Computed values

DD-r2SCANH gives TeO2 (space group C2, No. 5) (at 1.5 GPa) a calculated band gap of 4.38 eV. When TeO2 (α, P41212) at ambient pressure is measured, the optical gap is 3.75 eV. DFT-r2SCAN predicts that SrCd2C3N6 (space group C2/m, No. 12) has a density of 4.153 g/cm³, a mean distance to the nearest neighbour of 1.537 Å, a lattice constant a of 6.365 Å, a lattice constant b of 11.02 Å, a lattice constant c of 5.385 Å and a β of the conventional cell of 113.7 °. DFT-PBEsol predicts that Cs2MoOBr5 (space group I4mm, No. 107) (+1.5% (001) biaxial strain) has a volume of 33.4 Å³ per atom. DFT (LDA) predicts that Ba2CdO3 (space group Immm, No. 71) (remark: doubtful: it includes the strain energy of another functional's geometry) has a formation energy of -2.37 eV per atom. SCAN gives NiAs-type BaO (space group P6_3/mmc, No. 194) (uniaxially strained by +2.4% along [1-100], zero transverse strain) an energy relative to the unstrained cell of 3.789 meV/atom and a uniaxial stress, positive in tension of 2.649 GPa. PET-OMAD-S (machine-learned potential) gives hexagonal perovskite BaNiO3 a volume of 13.0 Å³ per atom. Experiment gives it a volume of 13.20 Å³/atom (diffraction). PET-OMAD-S (machine-learned potential) gives Mg4ZnS3Se2 (space group R3m, No. 160) a bulk modulus of 55 GPa. HSE06+D3(BJ) gives Pd3TeS3Se2 (space group Cm) a formation energy of -0.34 eV per atom. DFT-HSE06 predicts that CsCdTlCl6 (space group P312, No. 149) (+0.75% (0001) biaxial strain) has a calculated band gap of 3.44 eV. PET-OMat-S (machine-learned potential) predicts that Pd5Ag3 (space group Cmmm) has a formation energy of -0.04 eV per atom. DFT-r2SCAN gives CaCo2SiP (space group I4mm, No. 107) a resistivity at 300 K of 18.4 μΩ cm. DFT-r2SCAN predicts that SrSnO3 (space group R-3c, No. 167) has a formation energy of -2.51 eV per atom. PET-OMat-S (machine-learned potential) predicts that Cs2Al2As2S (space group C2/m, No. 12) (at 4 GPa) has a volume of 27.0 Å³ per atom. DFT-PBEsol gives Ti2CuAg3 (space group P-6m2, No. 187) (+1.5% biaxial strain parallel to (11-20), zero out-of-plane strain) a density of states within about 0.2 eV of the Fermi level of 0.777 states/eV per atom, an energy relative to the unstrained cell of 6.496 meV/atom and a mean in-plane stress, positive in tension of 4.238 GPa. DFT-HSE06 predicts that CaB2GeO6 (space group R-3, No. 148) has a calculated band gap of 6.72 eV. DFT (LDA) predicts that AgCu2Al (space group P-6m2) has a formation energy of -0.03 eV per atom. DFT-PBEsol gives MgTaCu2 (space group P4/mmm, No. 123) a lowest optical phonon at the zone centre (negative if imaginary) of 138.6 cm⁻¹. DFT-PBEsol gives IrAsSe (space group P2_13, No. 198) a formation energy of -0.55 eV per atom. LAK gives Ta2WNbC2 (space group Pm, No. 6) (remark: doubtful: it includes the strain energy of another functional's geometry) a formation energy of -0.48 eV per atom. BEEF-vdW gives Ta2CrMn (space group P4/mmm, No. 123) a density of states within about 0.2 eV of the Fermi level of 0.773 states/eV per atom and a mean Fermi velocity of 3.731 10⁵ m/s. DFT-HSE06 predicts that NbPdGe (space group P6_3/mmc, No. 194) has a lowest optical phonon at the zone centre (negative if imaginary) of -78.35 cm⁻¹. PBEsol+D3(BJ) predicts that BaS3 (space group Aea2) has a lowest optical phonon at the zone centre (negative if imaginary) of 48.49 cm⁻¹. DFT-PBEsol gives alpha-B6O (at 2 GPa) (remark: without LO-TO splitting) a highest zone-center phonon frequency of 1163 cm⁻¹. DFT-PBEsol gives LuSc2S4 (space group C2/m, No. 12) a formation energy of -2.06 eV per atom.